Calculated properties

M08-SO predicts that BeTe (space group F-43m) (+2.4% uniaxial strain along [110], other dimensions held) has a calculated energy gap of 4.19 eV. As measured, unstrained BeTe (zinc blende, F-43m) has a band gap of 2.8 eV (300 K, indirect, optical reflection).
DFT-r2SCAN predicts that Gd3Pb7 (space group Cmmm) (same cell size and shape as Gd3Sn7) has a calculated energy gap of 0.00 eV.
DFT-HSE06 predicts that CoPtIr2Ge2Si6 (space group Pm) ((001) plane strained biaxially by -1%) has a calculated energy gap of 0.00 eV.
SCAN predicts that Pb3SnNb2O9 (space group P4/mmm) (at 1.5 GPa) has a calculated energy gap of 0.00 eV.
CAM-B3LYP gives ordered Mg0.4Hg0.6Te (space group I-4m2) ((001) plane strained biaxially by +1.6%) (remark: doubtful: the k-mesh, or the interpolation on it, may be too coarse) a calculated energy gap of 3.80 eV.
DFT-HSE06 gives Cr2PdTe6 (space group P-31m) (+1% uniaxial strain along [11-20], other dimensions held) a calculated energy gap of 0.00 eV.
DFT-r2SCAN predicts that Li4Zn3 (space group R-3m) (initial structure: C2/m) has a calculated energy gap of 0.00 eV.
r²SCANh gives SrTa2O6 (space group P4/mmm) a calculated energy gap of 3.43 eV. In experiments on SrTa2O6 (phase not stated), the band gap is 4.4 eV (powder).
DFT-HSE06 gives SnSSe (space group P63mc) a calculated energy gap of 1.39 eV. Experiment gives SnSSe (alloy, P-3m1) a band gap of 1.59 eV (nanostructure, diffuse reflectance).
SCAN+rVV10 predicts that Sc3As2Te (space group P63/mmc) has a calculated energy gap of 0.00 eV.
r²SCAN+D3(BJ)-ATM predicts that Sc4Ir3 (space group R-3m) (+1% uniaxial strain along [11-20], other dimensions held) has a calculated energy gap of 0.00 eV.
HSE06+D3(BJ) gives SbS3 (space group P-1) (same cell size and shape as VS3) a calculated energy gap of 0.00 eV.
DFT-HSE06 predicts that ordered In0.5Sc0.5N (space group P-3m1) (P-3m1 ordering, 25% unlike pairs) has a calculated energy gap of 1.65 eV.
r²SCAN+rVV10 predicts that Y2Ag5Si2 (space group P4/mmm) (same cell size and shape as Y2Pd5Si2) has a calculated energy gap of 0.00 eV.
DFT-r2SCAN gives Li7BiO6 (space group R3) a calculated energy gap of 2.67 eV.
r²SCAN+rVV10 gives TaNb6 (space group I4/mmm) ((001) plane strained biaxially by +2.4%) a calculated energy gap of 0.00 eV.
DFT-HSE06 gives 2H-VTe2 a calculated energy gap of 0.35 eV.
DFT-HSE06 gives In3TiSn2N2 (space group P3m1) a calculated energy gap of 0.00 eV.
DFT-HSE06 predicts that Na2MgSnCl6 (space group R3) has a calculated energy gap of 4.55 eV.
rSCAN predicts that Cs3ScF6 (space group Fm-3m) has a calculated energy gap of 7.16 eV.
SG4 predicts that TaWIrNi5 (space group Amm2) has a calculated energy gap of 0.00 eV.
DFT-PBEsol gives Fe5Co2Ni (space group Cmm2) (uniaxial strain ∥ [100]: +2%, transverse dimensions constant) a calculated energy gap of 0.00 eV.
DFT-PBEsol predicts that ZnInAlSeTe3 (space group P1) has a calculated energy gap of 1.14 eV.
evGW@r²SCAN predicts that BaSnF6 (space group Fm-3m) ((111) plane strained biaxially by -0.8%) has a calculated energy gap of 11.85 eV.
HSE06+D3(BJ) gives TaW2S4Se2 (space group P3m1) a calculated energy gap of 0.00 eV.
DFT-PBEsol gives KNbS3 (space group Amm2) (-3.6% uniaxial strain along [001]) a calculated energy gap of 0.00 eV.
vdW-DF3-opt2 gives Ge4Si7C (space group P3m1) ((0001) plane strained biaxially by +1.5%) a calculated energy gap of 0.00 eV.
DFT-r2SCAN predicts that ordered Hf0.5Zr0.5Cr2 (space group P-3m1) has a calculated energy gap of 0.00 eV.
MS-B86bl predicts that NbC2 (space group P6/mmm) (on the lattice of NbB2) has a calculated energy gap of 0.00 eV.
GLLB-SC predicts that Y2H2BrI3 (space group P-3m1) (P-3m1 ordering, 20% unlike pairs) has a calculated energy gap of 4.91 eV.
N12-SX gives a freestanding sheet of Al2Si2P3Br3 a calculated energy gap of 3.43 eV.
M06-HF gives InGa2Al2P5 (space group I-4m2) a calculated energy gap of 5.86 eV.